First-principles data

SiP2O7 [No. 176] ((0001)-plane biaxial strain: -1.5%) was studied in GGA-PBEsol, where its E_strain equals 2.999 meV per atom and its average in-plane stress (tensile positive) equals -2.265 GPa.
Within GGA-PBE, ZrTiO4 [No. 31] is found to have a longest center-to-vertex distance in the Zr coordination polyhedron of 2.129 Å.
Within DFT-LDA, LiNbO3-type ZnGeO3 [No. 161] is found to have a volume of 9.3 A^3/atom.
LuTaO4 [No. 4] was studied in GGA-PBEsol, where its minimum optical phonon frequency ω_min at the Γ point (imaginary modes negative) equals 113.5 cm⁻¹.
When In2O3 (R-3c) is measured, the formation enthalpy is -925.92 kJ/mol (α, 298 K). Within GGA-PBE, corundum-type In2O3 [No. 167] is found to have a ΔH_f of -1.54 eV/atom.
Within HSE, Rb2KAlF6 [No. 225] is found to have a theoretical band-gap energy of 8.88 eV.
WNb2ReS8 [No. 25] ((001)-plane biaxial strain: -2%) was studied in r2SCAN+rVV10, where its average DOS within approximately ±0.4 eV of the Fermi level equals 0.250 states/eV per atom.
Within r2SCAN+rVV10, Ge5SiN8 [No. 166] ((0001)-plane biaxial strain: +1%) (remark: doubtful: it includes the strain energy of another functional's geometry) is found to have an E_strain of 2.664 meV per atom.
RbYCr2O6 [No. 123] (uniaxial strain ε = -3.6% along [100]) was studied in GGA-PBE, where its unit cell dimension c equals 7.510 Å, its density equals 5.583 g/cm3, its nearest-neighbor distance averaged over all atoms equals 2.045 Å, its shortest center-to-vertex distance in the O coordination polyhedron equals 1.864 Å, its longest center-to-vertex distance in the O coordination polyhedron equals 1.996 Å and its average transverse strain equals 1.238 %.
As measured, unstrained AgAlO2 (3-layer polytype, R-3m) has a highest zone-centre phonon of 711 cm⁻¹ (powder, Raman). orthorhombic AgAlO2 (under biaxial strain of +2.4% in the (010) plane, other dimensions fixed) was studied in GGA-PBEsol (remark: without LO-TO splitting), where its highest phonon wavenumber at q = 0 (without LO–TO splitting) equals 807 cm⁻¹.
Ge2As2Te5 [No. 164] (ordered P-3m1 structure with 0% unlike-atom pairs) was studied in DFT-LDA (remark: doubtful: it includes the strain energy of another functional's geometry), where its ΔE relative to the P-3m1 ordered structure (29% unlike pairs) equals 20.66 meV per atom.
Within GGA-PBE, TaGe [No. 216] is found to have a density of 8.413 g/cm3, a nearest-neighbor distance averaged over all atoms of 2.533 Å, a lattice parameter a of 5.850 Å and an average nearest-neighbor distance at the 4-coordinate Ta site of 2.533 Å.
Within PBE+D3(BJ), CdZnGa4O8 [No. 12] ((001)-plane biaxial strain: +1%) (remark: doubtful) is found to have a hole effective mass (harmonic mean over directions) of 1.658 m_e.
TiSi [No. 65] was studied in GGA-PBEsol, where its volume equals 14.1 A^3/atom.
Within GGA-PBEsol, Co3Mn [No. 221] is found to have a density of 9.488 g/cm3, a nearest-neighbor distance averaged over all atoms of 2.429 Å, a lattice parameter a of 3.436 Å and an average nearest-neighbor distance at the 12-coordinate Co site of 2.429 Å.
rock-salt CdTe ((001)-plane biaxial strain: -4.5%) was studied in revPBE, where its average DOS within approximately ±0.2 eV of the Fermi level equals 0.333 states/eV per atom and its ⟨v_F⟩ equals 6.378 10⁵ m/s.
Within GGA-PBE, KFeBiTaO6 [No. 99] is found to have a net spin moment of 0.38 μ_B/atom.
Within GGA-PBE, Mg2HgSn2S5 [I4/mmm] (on the lattice of Mg2PbSn2S5) is found to have an average DOS within approximately ±0.2 eV of the Fermi level of 0.204 states/eV per atom.
Within GGA-PBEsol, a sheet of GeI2 is found to have a theoretical band-gap energy of 2.03 eV.
Within RPBE, MoGa4 [Immm] (remark: doubtful: it includes the strain energy of another functional's geometry) is found to have a ΔH_f of 0.15 eV/atom.
NaYBiI [No. 123] (using the NaLaBiI cell parameters) was studied in GGA-PBE, where its nearest-neighbor distance averaged over all atoms equals 3.291 Å and its average nearest-neighbor distance at the 6-coordinate Y site equals 3.309 Å.
Within r²SCAN, HfN [P63/mmc] (-1.6% uniaxial strain along [0001]) is found to have an average DOS within approximately ±0.2 eV of the Fermi level of 0.224 states/eV per atom, an E_strain of 5.532 meV per atom and a σ (uniaxial, tension positive) of -9.293 GPa.
Measurements on GaSe (ε, P-6m2) find a highest zone-centre phonon of 307.8 cm⁻¹ (single crystal, 298 K, A1', highest Raman-active mode, Raman scattering). Within GGA-PBEsol, GaSe [No. 140] (remark: without LO-TO splitting) is found to have a highest phonon wavenumber at q = 0 (without LO–TO splitting) of 274 cm⁻¹.
ScMn2AlC [No. 123] (AFM stacking of FM (100) layers) was studied in DFT-LDA, where its net spin moment equals 0.00 μ_B/atom.
BaFeRhSi9 [No. 15] was studied in GGA-PBE, where its maximum local spin moment equals 0.000 μB.
A nanosheet of ZrTiSe4 was studied in GGA-PBE, where its DOS at the Fermi level equals 0.123 states/eV per atom.
Experimentally, HfSe2 (P-3m1) at ambient pressure has a band gap of 1.1 eV. Within HSE, HfSe2 [No. 164] (at 2 gigapascals) (remark: doubtful: the step to a band edge, which was taken from another method's bands, may not hold here) is found to have a theoretical band-gap energy of 0.56 eV.
Within r²SCAN, MnNiP [No. 62] is found to have a net spin moment of 0.97 μ_B/atom.
Within GGA-PBEsol, SnSi4Ge5 [No. 119] (uniaxial strain ε = -1% along [001]) is found to have a lattice parameter a of 4.006 Å, a unit cell dimension c of 27.97 Å, a density of 4.397 g/cm3, a nearest-neighbor distance averaged over all atoms of 2.426 Å, a shortest center-to-vertex distance in the Ge coordination polyhedron of 2.403 Å and a longest center-to-vertex distance in the Ge coordination polyhedron of 2.577 Å.
In experiments on unstrained MgO (NaCl type, Fm-3m), the static permittivity is 10 (at 1 MHz). Within DFT-LDA, rock-salt MgO ((111)-plane biaxial strain: -1.5%) is found to have a static dielectric constant of 9.1.
Within AM05, Li2NbSbO6 [R3] (remark: doubtful: it includes the strain energy of another functional's geometry) is found to have a ΔH_f of -2.03 eV/atom.
Within DFT-LDA, InF [Fm-3m] is found to have a volume of 18.9 A^3/atom.